TiNiAs [Pnma] by PBEsol => volume per atom 13.4 Å^3/atom
Co2PdSe4 [C2/m] by HSE06 => volume per atom 17.7 Å^3/atom
Mg2BeHg9S6Te6 [Cm] by PBEsol => volume per atom 28.3 Å^3/atom
ZrW2 [P6_3/mmc] by EAM (force field) => volume per atom 18.5 Å^3/atom [measured: ZrW2 (Fd-3m): volume = 18.40 Å³/atom (diffraction)]
Sr2HgAsSb [Cmc21] by PBEsol => volume per atom 30.1 Å^3/atom
Zr2VCo3 [R-3m] by PBEsol => volume per atom 13.8 Å^3/atom
MgGaAlSe3Te [P1] by PBEsol+D3(BJ) => volume per atom 25.8 Å^3/atom
SnCSi6 [I2_12_12_1] by PET-MAD-S 1.6 (machine-learned potential) => volume per atom 18.4 Å^3/atom
Ga2SnTe [I-42d] by PBEsol => volume per atom 29.6 Å^3/atom
FeCoPd2P2 [P-4m2] by HSE06 => volume per atom 12.3 Å^3/atom
ZrBrCl [P2_1/m] by HSE06+D3 => volume per atom 24.3 Å^3/atom
Sr2CaIn2As4 [C2/m] by r2SCAN => volume per atom 27.4 Å^3/atom
tetragonal CsSrCl3 by HSE06 => volume per atom 36.1 Å^3/atom
Sc2Te3 [R-3c] by SevenNet-l3i5+D3(BJ) (machine-learned potential) => volume per atom 29.2 Å^3/atom [measured: Sc2Te3 (Fddd): volume = 29.41 Å³/atom (298 K, diffraction)]
TaNb5C3Se6 [Cm] by HSE06+D3(BJ) => volume per atom 16.1 Å^3/atom
MnFeB2 [I4_1md] by MACE-MPA-0 (machine-learned potential) => volume per atom 7.7 Å^3/atom